Calculated properties

r2SCAN run on tricobalt tetrasulfide (Co₃S₄) in #227 finished: atomic volume = 14.2 A^3/atom [observed: volume 14.91 Å³/atom (diffraction)]